First-principles data

PBE+D3 run on beryllium selenide (P42/mnm) (remark: doubtful: it includes the strain energy of another functional's geometry) finished: energy relative to wurtzite = 74.17 meV/atom
LDA run on S1 Se1 Ti1, freestanding sheet, +2% in-plane biaxial strain finished: WF = 5.62 eV
PBEsol+D3(BJ) run on Br1 Cl1 Cs2 (P4/mmm), -3% biaxial strain parallel to (001) finished: cell volume per atom = 32.6 A^3/atom
GGA-PBE run on Cl4 Cs6 O1 (R-3c), +1% biaxial strain parallel to (0001) finished: a-axis length = 13.69 Å, lattice parameter c = 16.83 Å, ρ_calc = 3.484 g/cm^3, average nearest-neighbor distance = 3.131 Å, minimum first-shell distance around Cs = 2.879 Å, maximum first-shell Cs–neighbour separation r_max = 2.879 Å [lab value: unstrained Cl4 Cs6 O1 (R-3c): a = 13.247, c = 16.58 Å (diffraction)]